Simulation summary

ThCr2Si2-type TbIr2Si2 was studied in DFT-r2SCAN, where its atomic volume equals 16.4 Å³ per atom. Experiment gives TbIr2Si2 (I4/mmm) a volume of 16.22 Å³/atom (diffraction). Cu2 K1 Si1 (space group P6_3/mmc) was studied in DFT-r2SCAN, where its E_form equals -0.08 eV/atom. Al1 K1 Te2 (space group I4/mcm) was studied in DFT-HSE06, where its calculated band gap Eg equals 2.43 eV. K1 Mg1 P1 (space group P4/nmm) was studied in r2SCAN+U ΔSCF, scaled to measurement, where its energy of the first 4f → 5d absorption band of Eu²⁺ equals 2.58 eV and its photon energy of the Eu²⁺ 5d–4f luminescence equals 2.22 eV. Within r2SCAN+rVV10, Hg3 O5 Si1 (100) (space group P2_1/m) is found to have an ionization potential (semilocal DFT) of 6.27 eV and a semilocal EA of 5.33 eV. Within DFT-r2SCAN, Pd2 Ti1 (space group I4/mmm) is found to have a calculated band gap Eg of 0.00 eV. H2 Ni2 Th1 (11-20) (space group P6/mmm) (no spin) was studied in r2SCAN+rVV10, where its E_surf equals 1.71 J/m^2. The H_i defect in B5 Be1 Hf1 Ta2 (space group C2) was studied in DFT-r2SCAN, where its E_bind (single H interstitial) equals -1.71 eV, its volume change on inserting one H atom equals 2.6 Å3 and its difference in total cell magnetic moment (with minus without one interstitial H atom) equals 0.00 μ_B. H|Si2|H at −1% strain with 15×10¹² electrons per cm² was studied in Quantum ESPRESSO (PBE, charged gate), where its energy-gap Stark shift equals -6 meV and its capacitive equivalent thickness equals 1.65 nm. Within DFT-r2SCAN, Ca2 N4 Zr3 (space group R-3m) is found to have a volumetric mass density of 5.10 g/cm3, an energy of cohesion of 6.10 eV/atom and a DOS at the Fermi level of 0.35 per eV per atom. ⅔ H + ⅓ Cl on Si(111) at +0.5% strain was studied in VASP (PBE), where its grafting energy E_graft equals -0.220 eV per site and its electron affinity equals 4.64 eV. Within DFT-r2SCAN, Ag5 Au3 O12 Sn4 (space group P-62m) is found to have an E_form of -0.95 eV/atom.